C4H9N5 in No. 15
functional: r2SCAN+D3(BJ)
calculated band gap: 5.6 eV

As2SO2 in No. 5, +1.5% biaxial strain in the (001) plane
functional: HSE12
calculated band gap: 3.9 eV

RbKCdO2 (rubidium potassium cadmium oxide) in No. 107, -1.5% biaxial strain in the (001) plane
functional: hybrid DFT (HSE06)
calculated band gap: 3.0 eV

Lu2SnO (lutetium tin oxide) in No. 129, +4.5% uniaxial strain along [110], other dimensions held
functional: DFT (r2SCAN)
calculated band gap: 0.0 eV

Zr2WAl2 intermetallic in No. 127, on the lattice of Zr2WSi2
functional: r2SCAN+SOC
calculated band gap: 0.0 eV

Ni9AuSb2 in P4/mmm
functional: DFT (PBEsol)
calculated band gap: 0.0 eV

Cu3PSe4 in No. 31, +2% uniaxial strain along [100]
functional: hybrid DFT (HSE06)
remark: doubtful: the result may owe much to the strain of another method's geometry
calculated band gap: 1.1 eV
measured: unstrained Cu3PSe4 (Pmn21): band gap 1.35 eV (optical band gap)

CuAu-I-type NiMn, on the lattice of RuMn
functional: DFT (PBEsol)
calculated band gap: 0.0 eV
measured: unstrained NiMn (L1_0, P4/mmm): band gap 0 eV (a metal, no gap)

HgPbZn2S3Se in No. 8, on the lattice of CdHgZn2S3Se
functional: RS-DDH
calculated band gap: 1.1 eV

Zr3SnN (zirconium tin nitride) in No. 63, on the lattice of Ti3SnN
functional: hybrid DFT (HSE06)
calculated band gap: 0.0 eV

Y2MnS4 (yttrium manganese sulfide) in No. 227, +3% uniaxial strain along [001]
functional: HSEsol
calculated band gap: 1.8 eV

KOsAlH6 (potassium osmium aluminum hydride) in No. 149
functional: hybrid DFT (HSE06)
calculated band gap: 3.6 eV

CoRhAl intermetallic in No. 216, on the lattice of CoCuAl
functional: SOGGA
calculated band gap: 0.0 eV

Bi3InTe6 (bismuth indium telluride) in No. 160
functional: BLYP
calculated band gap: 0.1 eV

Bi4Sn3O12 (bismuth tin oxide) in No. 139
functional: HSE06+D3(BJ)
calculated band gap: 2.9 eV

Cd3Zn2S2Te3 in Imm2
functional: HISS
calculated band gap: 1.9 eV